Te2W, 2D slab, parallel-stacked bilayer, Te on top of W by PBEsol (remark: doubtful) -> ionization potential 4.7 eV
Rh (Fm-3m) by CHGNet 0.3.0 (machine-learned potential) -> volume 14 Å³ per atom [measured: volume = 13.75 Å³/atom (diffraction)]
LaNiC2 (Amm2) by PBE -> energy of formation -0.3 eV per atom
AuNiZn2 (P4/mmm) by MACE-MPA-0 (machine-learned potential) -> volume 14 Å³ per atom
CFLaY (R3m), (1,1) superlattice by PBEsol -> energy of formation -1.6 eV per atom
InGaNAs (Pmm2) by BLYP -> volume 21 Å³ per atom
ordered PbGe0.5Sn0.5 (P-4m2) by PBEsol -> lattice constant a 4.618 Å, lattice constant c 6.517 Å, density 7.236 g/cm³, mean distance to the nearest neighbour 2.797 Å, mean distance from Ge to its 4 nearest neighbours 2.766 Å
Eu2SeTe (P4/mmm) by PBE -> density of states within about 0.4 eV of the Fermi level 0.173 states/eV per atom, spin polarisation near the Fermi level 83.51 %, largest spin moment on one atom 7.029 μB